Calculated properties

Task: estimate the PET-OMAD-S+D3(BJ) (machine-learned potential) result for RbKS (P4₂/mmc) (remark: without LO-TO splitting).
Answer: highest-frequency Γ mode without LO–TO splitting 193 1/cm

Task: estimate the DFT (PBEsol) result for Ba2AuSi (R3m).
Answer: DOS near E_F (about ±0.2 eV) 0.765 states/eV per atom, ⟨v_F⟩ 3.116 10⁵ m/s, shear modulus (VRH average) 7.10 GPa, VRH Young's modulus 18.46 GPa, elastic modulus C11 40.86 GPa and elastic modulus C12 4.63 GPa

Task: estimate the AM05 result for TaNi₂Si₂ (I4/mmm) (same cell size and shape as HfNi₂Si₂).
Answer: DOS near E_F (about ±0.2 eV) 0.450 states/eV per atom

Q: What does r²SCAN+D3(BJ)-ATM give for ordered Zr₀.₇₅Ti₀.₂₅O₂ (P-43m) (remark: without LO-TO splitting)?
A: The highest-frequency Γ mode without LO–TO splitting is 746 1/cm.

Q: What does optB88-vdW give for Ba₂CaSbBr₂Cl (P4/mmm)?
A: The ΔE_f is -2.0 eV/atom.

Experimentally, unstrained Bi2O2Se (I4/mmm) has a thermal conductivity of 1 W/(m K) (polycrystal, 295 K, measured total). Experimentally, unstrained Bi2O2Se (I4/mmm) has a thermal conductivity of 1.74 W/(m K) (single crystal, in the basal plane, 300 K, frequency-domain thermoreflectance) and a thermal conductivity of 0.92 W/(m K) (single crystal, along c, 300 K, frequency-domain thermoreflectance).
Task: estimate the DFT (r2SCAN) result for bismuth oxyselenide (Bi₂O₂Se) (I4/mmm) ([100], [001] shear strain component = +1.2%).
Answer: lowest zone-center optical phonon frequency (negative if imaginary) 21.27 1/cm, average lattice thermal conductivity at room temperature 1.718 W/(m K), κ_ph(300 K) perpendicular to the c axis 2.087 W/(m K), c-axis component of the lattice thermal conductivity tensor at room temperature 0.978 W/(m K) and average κ_L at room temperature (isotopically pure) 1.723 W/(m K)

Task: estimate the rev-vdW-DF2 result for ordered In₀.₅Ga₀.₅S (R3m).
Answer: m_e* 0.15 mₑ

Task: estimate the DFT (PBEsol) result for TiNbGeC (P-3m1).
Answer: ΔE_f -0.8 eV/atom

Task: estimate the PET-OMat-S (machine-learned potential) result for BaAuAgGe₂ (F222).
Answer: volume per atom 24 Å³/atom

Q: What does DFT (PBEsol) give for NiAs-type palladium monotelluride?
A: The DOS near E_F (about ±0.2 eV) is 0.508 states/eV per atom, the ⟨v_F⟩ is 5.911 10⁵ m/s, the Drude plasma energy ħω_p averaged over directions is 5.910 eV, the intraband plasma frequency ω_p (E ∥ ab) is 5.371 eV, the ħω_p,c is 6.862 eV and the orientation-averaged ρλ product is 9.332 10⁻¹⁶ Ω m².

Q: What does DFT (PBEsol) give for cubic Mn₂RuSn (F-43m) ((111) in-plane biaxial strain of -0.5%) (remark: doubtful; without LO-TO splitting)?
A: The highest-frequency Γ mode without LO–TO splitting is 249 1/cm.

Q: What does PET-MAD-S 1.6 (machine-learned potential) give for NbMo₂Pt (Ama2) (remark: without LO-TO splitting)?
A: The highest-frequency Γ mode without LO–TO splitting is 252 1/cm.

Task: estimate the DFT (PBEsol) result for thortveitite (Sc2Si2O7) (C2/m) (at 3 GPa) (remark: without LO-TO splitting).
Answer: highest-frequency Γ mode without LO–TO splitting 1151 1/cm

Q: What does r²SCAN+SOC give for Cu₃SbS₂Te₂ (Cmm2) (remark: doubtful: it includes the strain energy of another functional's geometry)?
A: The ΔE_f is 0.0 eV/atom.

As measured, FePt (P4/mmm) has an ordered moment of 2.8 μB (for Fe, by neutron diffraction, on a bulk sample).
Task: estimate the DFT (LDA) result for fct iron platinum.
Answer: DOS near E_F (about ±0.2 eV) 0.677 states/eV per atom, ⟨v_F⟩ 4.783 10⁵ m/s, degree of spin polarisation around E_F -25.07 % and highest spin magnetic moment among all atomic sites 2.776 μB

Q: What does DFT (r2SCAN) give for Sc2PdPtZn (Cm)?
A: The mass density is 8.438 g/cm^3, the average nearest-neighbour interatomic distance is 2.620 angstrom, the average distance between Pd and its 10 nearest neighbours is 2.784 angstrom and the average distance between Pt and its 10 nearest neighbours is 2.782 angstrom.

Measurements on ZnGa2GeN4 (alloy, P63mc) find a band gap of 3.02 eV.
Task: estimate the DFT (r2SCAN) result for ZnGa₂GeN₄ (I-42m).
Answer: calculated band gap 2.1 eV

Task: estimate the DFT (r2SCAN) result for ordered Mg₀.₇₅Zn₀.₂₅O (P-43m).
Answer: a 4.555 angstrom, mass density 3.554 g/cm^3 and average nearest-neighbour interatomic distance 1.969 angstrom

Q: What does DFT (r2SCAN) give for Na2TaBiO6 (R3) (+1.6% biaxial strain in the (0001) plane)?
A: The static relative permittivity is 80.

Task: estimate the MACE-MPA-0 (machine-learned potential) result for Cu2FeBr4 (I-42m).
Answer: shear modulus (VRH average) 9.16 GPa, VRH Young's modulus 23.22 GPa, highest Γ-point phonon frequency of the simulation cell 205.1 1/cm, VRH Poisson's ratio 0.268, speed of sound (longitudinal, polycrystalline) 2.550 km/s and S-wave velocity of the polycrystalline material 1.436 km/s

Q: What does hybrid DFT (HSE06) give for LaPdP (P-6m2) (remark: doubtful: it includes the strain energy of another functional's geometry)?
A: The ΔE_f is -1.5 eV/atom.

Q: What does hybrid DFT (HSE06) give for ordered GeTe₀.₇₅Se₀.₂₅ (R3m) (remark: doubtful: it includes the strain energy of another functional's geometry)?
A: The ΔH_mix relative to GeTe (R3m) and GeSe (R3m) is 13.00 meV atom⁻¹.

Task: estimate the hybrid DFT (HSE06) result for Ti2TaAl (Fm-3m) (remark: doubtful: it includes the strain energy of another functional's geometry).
Answer: ΔE_f -0.2 eV/atom

Q: What does RS-DDH give for AlBN₂ (Pm) (+2% [100] uniaxial strain, lateral dimensions fixed)?
A: The calculated E_g (direct) is 4.891 eV.

Q: What does DFT (r2SCAN) give for SrYZn2Si2 (P-3m1)?
A: The volume per atom is 22 Å³/atom.

Q: What does r²SCAN+SOC give for FrBa₂F₅ (I4/mmm)?
A: The ΔE_f is -3.7 eV/atom.

Q: What does rVV10 give for RbHgInBr₆ (P312)?
A: The calculated E_g (direct) is 2.006 eV.

Task: estimate the DFT (PBEsol) result for ordered Cd₀.₄Zn₀.₆S₀.₈Se₀.₂ (I-4m2).
Answer: lowest zone-center optical phonon frequency (negative if imaginary) 34.53 1/cm

Q: What does optB86b-vdW give for MnIr₇ (Fm-3m) (remark: not the ground state)?
A: The DOS near E_F (about ±0.2 eV) is 1.004 states/eV per atom, the degree of spin polarisation around E_F is 27.18 % and the highest spin magnetic moment among all atomic sites is 2.530 μB.

Task: estimate the DFT (PBEsol) result for CsI₂ (C2/m).
Answer: volume per atom 52 Å³/atom

Q: What does DFT (PBEsol) give for TiGeSi₂O₈ (Immm) ((001) in-plane biaxial strain of +1.6%)?
A: The static relative permittivity is 24.

Q: What does DFT (PBEsol) give for Nb2WMo (Cmm2)?
A: The volume per atom is 16 Å³/atom.